Simulation summary

## chalcopyrite LiInSe2
r²SCAN+rVV10 results
lattice thermal conductivity along a at 300 K by the Boltzmann equation in r2SCAN: 6.06 W/(m K)
lattice thermal conductivity along b at 300 K by the Boltzmann equation in r2SCAN: 6.06 W/(m K)
lattice thermal conductivity along c at 300 K by the Boltzmann equation in r2SCAN: 7.89 W/(m K)
free path beyond which half of the heat is carried at 300 K by the Boltzmann equation in r2SCAN: 100.4 nm
mean lattice thermal conductivity with one isotope of each element at 300 K by the Boltzmann equation in r2SCAN: 6.82 W/(m K)
share of the heat-carrying phonons' scattering that is by four-phonon collisions at 300 K by the Boltzmann equation in r2SCAN: 18.0 %
experiment: LiInSe2 (Pna21): thermal conductivity 4.9 W/(m K) (295 K)

## SnSi2O6 (C2/c, no. 15)
r2SCAN results
volume: 12.5 Å³/atom

## PbFeO(BO3) (Pnma)
r²SCAN+U results
energy of formation: -1.99 eV/atom

## K3GaF6 (Fm-3m, no. 225)
r2SCAN results
energy of formation: -3.04 eV/atom

## Cd3In2S6 (R3, no. 146)
a thermal average over PBEsol's bands (fitted to HSE06's, with spin-orbit coupling) results
holes' conductivity mass on HSE06's bands: 1.231 mₑ

## fluorite-type NiSi2, wavelength: 555, thickness: 10
PBEsol, from the optical spectrum results
plasma energy of the free electrons: 5.54 eV
experiment: plasma energy 4.6 eV

## Ba2La2O5 (Pnma, no. 62), (141) slab
r2SCAN results
surface energy: 0.74 J/m2

## LiTi3O6 (Cm)
Meep, on r²SCAN results
wire-grid extinction ratio at 365 nm: 1.8 dB
wire-grid transmittance at 365 nm: 94 %

## SbSe2 (Cmc21, no. 36)
Boltzmann equation in r²SCAN+rVV10 results
mean width of the phonons, as a share of their frequency, at 300 K by the Boltzmann equation in r2SCAN: 8.23 %

## MnHf8Te6 (Pmmn, no. 59)
r2SCAN results
remark: the magnetic order is undecided
largest atomic moment: 2.88 μB
magnetisation: 0.00 T
size of the spin polarisation at Fermi level: 0.00 %
lead of parallel spins over the best other order: 0.0 meV per magnetic atom

## CaAl2P2 (P63/mmc)
PBEsol, with HSE06's band energies results
momentum relaxation time of holes: 56 fs
hole mobility along c, where the crystal is tetragonal, trigonal or hexagonal: 700 cm²/(V s)
hole mobility from full matrix elements, along the best axis: 700 cm²/(V s)
size of the Seebeck coefficient with 10¹⁸ holes per cm³, by that model: 310 μV/K
holes' density-of-states mass on HSE06's bands: 0.37 mₑ
electron mobility in the basal plane, where the crystal is tetragonal, trigonal or hexagonal: 200 cm²/(V s)

## LaGaSe2 (R-3m, no. 166)
r2SCAN results
volume: 29.7 Å³/atom

## Ta3Cu2 (I4/mmm, no. 139)
Ziman's formula (on r²SCAN's electron-phonon coupling, with PBEsol's spin-orbit correction) results
rise of the phonon-limited resistivity with temperature at 300 K in r2SCAN, with any correction for spin-orbit coupling: 0.355 % per K

## Ti7TaC8 (Fm-3m, no. 225)
the Boltzmann equation for a metal (on r²SCAN's electron-phonon coupling, with PBEsol's spin-orbit correction) results
mean free path of electrons at 300 K: 13.7 nm
phonon-limited resistivity at 300 K: 13.67 μΩ cm
resistivity at 300 K of a square wire 8 nm wide in r2SCAN, with any correction for spin-orbit coupling: 23.3 μΩ cm
Drude lifetime of the electrons at 300 K in r2SCAN, with any correction for spin-orbit coupling: 18.2 fs
ratio of the highest to the lowest resistivity by direction in r2SCAN, with any correction for spin-orbit coupling: 1.00
phonon-limited resistivity at 300 K along the best direction in r2SCAN, with any correction for spin-orbit coupling: 13.67 μΩ cm

## K2CuBr3 (Pnma), (001) surface
r2SCAN results
surface energy: 0.21 J/m2

## MgCN2 (R-3m, no. 166)
HSE06 results
calculated least direct gap: 5.92 eV

## NdCdAsO (P4/nmm)
a model fitted to full electron-phonon transport (PBEsol, on bands fitted to HSE06's) results
peak power factor with electrons: 4.2 μW/(cm K²)

## Ba3SiO5 (I4/mcm, no. 140)
HSE06 results
calculated band gap: 5.04 eV

## Mg3BN3 (P63/mmc)
strained cells' levels (r²SCAN, without spin-orbit coupling) results
holes' deformation potential: 2.0 eV

## Nb4SiC3 (P63/mmc)
r²SCAN+rVV10 results
volume: 12.5 Å³/atom

## BiZn2VO6 (P-1, no. 2)
derived from AMSET without the carriers' screening of phonons (r²SCAN's bands fitted to HSE06's, with spin-orbit coupling), and from the phonons' Boltzmann equation (r²SCAN) results
peak figure of merit with electrons at 900 K for the lattice scaled from 300 K: 0.163

## Hf9Re4As (P63/mmc, no. 194)
r²SCAN, from the optical spectrum results
plasma energy of the free electrons: 1.99 eV

## Ag2BeSnS4 (I-4)
an optimally tuned hybrid with spin-orbit coupling results
calculated band gap: 2.39 eV

## SrCd2O3 (Immm, no. 71)
r2SCAN results
energy of formation: -1.76 eV/atom

## perovskite GdTiO3
r²SCAN+rVV10 results
largest atomic moment: 6.80 μB
magnetisation: 1.20 T
lead of parallel spins over the best other order: -35 meV per magnetic atom
experiment: saturation moment per atom 1.2 μB (single crystal, magnetometry)

## h-YInO3
HSE06 results
calculated least direct gap: 3.87 eV
calculated band gap with spin-orbit coupling: 3.57 eV
experiment: band gap 3.8 eV (powder, diffuse reflectance edge)

## MgCd2ZnTe4 (I-42m, no. 121)
r2SCAN results
volume: 33.1 Å³/atom

## TiNb2C3 (C2/m, no. 12)
r²SCAN with the coupling to phonons results
Sommerfeld coefficient γ in r2SCAN, with any correction for spin-orbit coupling: 7.57 mJ/(mol K²)

## CaLa2In3 (P4/mmm, no. 123)
Meep, on r²SCAN results
wire-grid extinction ratio at 365 nm: 22.6 dB
wire-grid transmittance at 365 nm: 66 %

## Ag3Sb (Pmmn, no. 59)
r2SCAN results
density: 9.50 g/cm³
energy above competing phases: 44 meV/atom
cohesive energy: 2.74 eV/atom
states at Fermi level: 0.20 per eV per atom
experiment: Ag3Sb (dyscrasite): density 9.74 g/cm³

## Sr2Au3Bi (P21/m)
r²SCAN, from the optical spectrum results
plasma energy of the free electrons: 3.06 eV

## Pb4InTe5 (I4/mmm, no. 139)
r²SCAN+rVV10 results
net moment: 0.00 μB/atom